Q: What does PET-MAD-S 1.6 (machine-learned potential) give for rhombohedral In2Al3P4Sb(11-20) in R3m (6.1 Å slab)?
A: The γ_surf is 0.78 J/m².

Q: What does BLYP give for trigonal MgRh3In2 in P-3m1?
A: The average DOS within approximately ±0.4 eV of the Fermi level is 0.294 states/eV per atom.

Q: What does B3PW91 give for substitutional gold on the germanium site (Au(Ge)) in hexagonal GeI2 in P63mc (1 of 8 replaced)?
A: The calculated maximum bandgap in the neighbourhood of the Fermi energy is 1.594 eV, the calculated electronic gap between occupied and empty levels is 1.101 eV, the M_tot per cell is 1 μ_B and the max. atomic spin moment ms is 0.281 μ_B.
When undoped GeI2 (P-3m1) is measured, the band gap is 2.59 eV (optical measurement).

Q: What does HSE give for a (100) film of Pd8SbTe2 (about 7 Å thick (on the ordered crystal's own axes), with Se for the outermost Te)?
A: The average DOS within approximately ±0.2 eV of the Fermi level is 0.215 states/eV per atom.

Task: estimate the r²SCAN result for rhombohedral ZrV3C4(11-20) in R-3m (4.5 Å slab).
Answer: average distance from each atom to its closest neighbor 2.039 angstrom, slab thickness between the outermost nuclei 3.164 angstrom and shortest interatomic distance d_min 1.947 angstrom

Q: What does PET-OMAD-S (machine-learned potential) give for Ti4MoIr3 in I4/mmm (remark: without LO-TO splitting)?
A: The highest phonon wavenumber at q = 0 (without LO–TO splitting) is 335 1/cm.

Q: What does EV93 give for tetragonal LuScCu2O2Se2 in P4mm?
A: The calculated maximum bandgap in the neighbourhood of the Fermi energy is 1.345 eV and the calculated electronic gap between occupied and empty levels is 1.345 eV.

Q: What does HSE give for the (11-20) surface of CoPt2Ni3 in P3m1 (6.6 Å film)?
A: The net magnetic moment μ is 0.97 μB per atom.